How well do first-principles methods describe NdPdP (P63/mmc)?

### Volume
| source | value | notes |
|---|---|---|
| r²SCAN | 20.2 Å³/atom | calculated |
| experiment | 19.54 Å³/atom | 293 K, diffraction |